SiB10P10 [No. 109] by PBEsol -> compression modulus 164 GPa
LiMg2BiTe [No. 160] by r2SCAN+rVV10 -> compression modulus 36 GPa
ScMn7Co16Si8 [No. 225] by r2SCAN -> compression modulus 229 GPa
HfV6Te8 [No. 164] by r2SCAN+rVV10 -> compression modulus 65 GPa
K2Mg2Al2(OH)F11 [No. 19] by r2SCAN -> compression modulus 43 GPa
beryllium silicon nitride (BeSiN2) [No. 8] by r2SCAN -> compression modulus 230 GPa
selenium dioxide (SeO2) [No. 66] by r2SCAN+rVV10 -> compression modulus 20 GPa
Ti4MoNi3 [No. 65] by r2SCAN -> compression modulus 170 GPa
lithium iron nitride (Li3FeN2) [No. 51] by r2SCAN -> compression modulus 109 GPa
calcium ferrite (CaFe2O4) [No. 1] by r2SCAN -> compression modulus 95 GPa [measured: CaFe2O4 (Pnma): bulk modulus = 181 GPa (synchrotron powder diffraction in a diamond anvil cell)]
Ni2CrRuO6 [R-3] by r2SCAN+U -> compression modulus 198 GPa
manganese tellurite (MnTeO3) [No. 62] by r2SCAN+U -> compression modulus 86 GPa
Zr3Nb2Ge3 [No. 100] by r2SCAN -> compression modulus 149 GPa
beryllium aluminate (BeAl2O4) [No. 62] by r2SCAN -> compression modulus 236 GPa [measured: bulk modulus = 242 GPa (olivine, single crystal, 300 K, isothermal, K' fixed at 4, natural sample, high-pressure X-ray diffraction)]
Co2Ti4N3 [P4/mmm] by PBEsol -> compression modulus 262 GPa
V9Cr3Ni4 [No. 123] by r2SCAN -> compression modulus 164 GPa
AgSbTe [No. 164] by r2SCAN+rVV10 -> compression modulus 44 GPa
Ti3W4B8 [No. 44] by r2SCAN -> compression modulus 307 GPa
YCr2Si2C [P4/mmm] by PBEsol -> compression modulus 173 GPa
phosphorus sesquisulfide (P4S3) [No. 160] by r2SCAN+rVV10 -> compression modulus 10 GPa [measured: P4S3 (α, Pnma): bulk modulus = 5.9 GPa (298 K, isothermal)]
FeCoIr2 [No. 119] by r2SCAN -> compression modulus 255 GPa
CaTi2O4 [No. 63] by r2SCAN+U -> compression modulus 176 GPa
Cu2MgGeSe4 [No. 7] by r2SCAN+rVV10 -> compression modulus 65 GPa
perovskite CdVO3 [Pnma] by r2SCAN+U -> compression modulus 200 GPa
SnAsTe [P-3m1] by r2SCAN+rVV10 -> compression modulus 34 GPa
copper pyroarsenate (Cu2As2O7) [No. 43] by r2SCAN+U -> compression modulus 104 GPa
lanthanum oxide (La2O3) [No. 167] by r2SCAN -> compression modulus 106 GPa [measured: La2O3 (P-3m1): bulk modulus = 102 GPa (powder, high-pressure X-ray diffraction)]
Na4MgWO6 [C2/m] by r2SCAN+rVV10 -> compression modulus 92 GPa
LiNi(SO4)F [P-1] by r2SCAN+U -> compression modulus 73 GPa
Mg5Sn3Ge2P10 [No. 33] by r2SCAN -> compression modulus 65 GPa
Co3Ni4 [No. 63] by r2SCAN -> compression modulus 225 GPa
Li5AsO [Pnma] by r2SCAN -> compression modulus 44 GPa